formula  space group  system  theory  remark  highest Γ-point phonon frequency [cm⁻¹]  observed
W3TaHf4Si4  #121  -0.75% biaxial strain in the (001) plane  PBEsol  without LO-TO splitting  379  -
MgBaS2O8  #148  -  r2SCAN+D4  without LO-TO splitting  1171  -
ScSr2O4  #139  -  PBEsol  without LO-TO splitting  603  -
CuKO  #139  -  HSE06  without LO-TO splitting  598  -
Ni2Nb2Y  #139  -  MACE-MPA-0 (machine-learned potential)  without LO-TO splitting  207  -
WTa2SiC4  #156  +0.8% biaxial strain in the (0001) plane  MACE-MPA-0 (machine-learned potential)  without LO-TO splitting  584  -
tetraphosphorus triselenide (P4Se3)  #62  -  PET-OMat-S+D3(BJ) (machine-learned potential)  without LO-TO splitting  483  -
AlGaIn4N6  #156  -  GFN1-xTB (tight binding)  without LO-TO splitting  514  -
AlZnMgY  #216  at 1.5 GPa  LDA+U  without LO-TO splitting  279  -
Co4WMoTi6  #139  -  HSE06  without LO-TO splitting  309  -
RhAgS2  #156  -  PBEsol  without LO-TO splitting  403  -
Pt3Ga  Pm-3m  on the lattice of Pt3Sn  HISS  without LO-TO splitting  165  -
Cs2PbCl2At2  I4/mmm  at 1.5 GPa  HSE12s  without LO-TO splitting  147  -
CaCs2O2  #164  -  PET-OMat-S+D3(BJ) (machine-learned potential)  without LO-TO splitting  395  -
hexagonal chromium disilicide  -  -2% biaxial strain in the (0001) plane  HSE06  without LO-TO splitting  527  unstrained CrSi2 (P6422): highest zone-centre phonon 456 cm⁻¹ (single crystal, 295 K, circularly polarised Raman)
Mo5Ti3  #65  -  PBEsol  without LO-TO splitting  278  -